When Ti2HgCBi2 (No. 194) is calculated with r2SCAN meta-GGA, the calculated bandgap energy is 0.00 eV.
When CaCo3C (Pm-3m) is calculated with r2SCAN meta-GGA, the calculated bandgap energy is 0.00 eV.
When FeCaSrLiN2 (No. 84) is calculated with r2SCAN meta-GGA, the calculated bandgap energy is 1.01 eV.
Measurements on Ni2MnGa (phase not stated) find a band gap of 0 eV (metallic, no gap). We ran r2SCAN meta-GGA on Ni2MnGa (C2/m) and found that its calculated bandgap energy is 0.00 eV.
When LaNaSb2 (No. 189) is calculated with HSE06 hybrid DFT, the calculated bandgap energy is 0.31 eV.
We ran DD-r²SCANH with spin-orbit coupling on NbS4 (No. 2) and found that its calculated bandgap energy is 1.68 eV.
We ran HSE06 hybrid DFT on H4POBr (No. 1) and found that its calculated bandgap energy is 4.50 eV.
We ran HSE06 hybrid DFT on ScTeI (No. 59) and found that its calculated bandgap energy is 1.32 eV.
Experiment gives RbZn2(BO3)Br2 (R32) an optical gap of 5.79 eV (UV absorption edge). We ran HSE06 hybrid DFT on RbZn2(BO3)Br2 (R32) and found that its calculated bandgap energy is 5.32 eV.
When AuAlO3 (C2/m) is calculated with r²SCAN+rVV10, the calculated bandgap energy is 1.51 eV.
When Ba2PbPoO6 (C2/m) is calculated with HSE06 hybrid DFT, the calculated bandgap energy is 0.93 eV.
We ran HSE06 hybrid DFT on LaFeTeO6 (P-31c) and found that its calculated bandgap energy is 3.80 eV.
We ran HSE06 hybrid DFT on TaK3Se4 (No. 217) and found that its calculated bandgap energy is 2.84 eV.
As measured, SiAs (C2/m) has a band gap of 1.45 eV (powder, diffuse reflectance). We ran HSE06 hybrid DFT on silicon monoarsenide (No. 160) and found that its calculated bandgap energy is 1.26 eV.
When Li3BeMnN4 (P-42m) is calculated with DFT (PBE), the calculated bandgap energy is 0.10 eV.
When Na2CsBP2 (No. 139) is calculated with HSE06 hybrid DFT, the calculated bandgap energy is 2.69 eV.
When LiBO2 (P21/c) is measured, the optical gap is 7.56 eV (vacuum-UV transmission cutoff). When tetragonal lithium metaborate is calculated with HSE06 hybrid DFT, the calculated bandgap energy is 9.20 eV.
When Cs2KLaAs2 (Ibam) is calculated with HSE06 hybrid DFT, the calculated bandgap energy is 1.73 eV.
We ran r2SCAN meta-GGA on InAg2Gd3 (No. 164) and found that its calculated bandgap energy is 0.00 eV.
We ran an optimally tuned hybrid with spin-orbit coupling on IrPSe (No. 198) and found that its calculated bandgap energy is 1.84 eV.
We ran r2SCAN meta-GGA on Ga6Cu2Co (No. 71) and found that its calculated bandgap energy is 0.00 eV.
Experiment gives KCl (Fm-3m) a band gap of 8.5 eV (rock-salt, approximate). We ran DD-r²SCANH on B1 muriate of potash and found that its calculated bandgap energy is 8.95 eV.
We ran r²SCAN+U+rVV10 on manganese(III) orthophosphate (No. 15) and found that its calculated bandgap energy is 1.24 eV.
When PaCI (No. 12) is calculated with HSE06 hybrid DFT, the calculated bandgap energy is 0.00 eV.